DFT results

Compound; Space group; measured; Method; Atomic volume [Å³/atom]
AgCuB2Se4; P2221; -; r2SCAN; 18.1
CaScO4B; Pnma, orthorhombic; volume 11.65 Å³/atom (296 K, diffraction); r2SCAN; 11.5
alpha-silver gallium oxide; -; AgGaO2 (Pna21): volume 13.59 Å³/atom (293 K, diffraction); r2SCAN+rVV10; 11.9
CuPdO2; Pmna; -; r2SCAN+U; 11.7
Ag3PS4; I-42m; Ag3PS4 (Pmn21): volume 21.32 Å³/atom (diffraction); r2SCAN; 21.7
Be4PtPd; F-43m, cubic; -; r2SCAN; 10.1
RuVO4; P21; -; r2SCAN; 10.0
Ca3YCoHf6Ti5O28; P1; -; r2SCAN+rVV10; 11.5